Task: estimate the HSE06 result for NaLaSnSe4 (P21).
Answer: computed Eg 2.53 eV

Q: What does RPBE against the same mixture give for BaRu2Sb2 (I4/mmm) (compare: mixture)?
A: The ΔE_RPBE vs. competing-phase mixture is 60 meV atom⁻¹.

Task: estimate the the learned potential PET-MAD result for RbPd2Bi2 (I4/mmm).
Answer: ΔE_MLIP (lowest alternative structure found minus the crystal, each at its MLIP-relaxed geometry) -82 meV atom⁻¹

Q: What does r²SCAN, averaged at 300 K give for silver antimony disulfide (C2/c)?
A: The average hole effective mass is 0.35 mₑ.

Task: estimate the PBEsol result for YPd2Sn (Fm-3m).
Answer: Allen–Dynes logarithmic average frequency 4.6 meV, λL (clean limit) 69 nm, clean-limit coherence length 51 nm, Fermi-surface variation of the superconducting energy gap Δ 56 % and product λ⟨ω²⟩ of EPC constant and mean square phonon frequency 61 meV²

Task: estimate the HSE06 result for Ac2MgHfO6 (P21/c).
Answer: magnetization M 0.00 μB/atom

Task: estimate the r²SCAN+rVV10 result for MoInSi2 (P4/mmm).
Answer: magnetization M 0.00 μB/atom

Q: What does r²SCAN+rVV10 give for gallium monoselenide (P-6m2)?
A: The E_f is -0.67 eV per atom.
When it is measured, the formation enthalpy is -159 kJ/mol (298 K).

Q: What does PBEsol give for Li4MoPdSi2 (P-4m2)?
A: The atomic volume is 13.6 Å^3/atom.

Q: What does r²SCAN give for HfNbMo4 (F-43m)?
A: The atomic volume is 17.5 Å^3/atom.

Q: What does HSE06 give for SrSnGeO5 (C2/c)?
A: The computed Eg is 4.35 eV.

Task: estimate the r²SCAN+U+rVV10 result for Cs2CdVBr6 (Fm-3m).
Answer: electron DOS mass 0.30 mₑ, smallest vertical gap to the next band up among states near the conduction band edge 0.22 eV, electron effective mass in the lightest direction 0.31 mₑ, electron effective mass in the heaviest direction 0.31 mₑ, splitting between the lowest and next conduction bands at the conduction band minimum 0.27 eV and DOS effective mass md* for holes 4.83 mₑ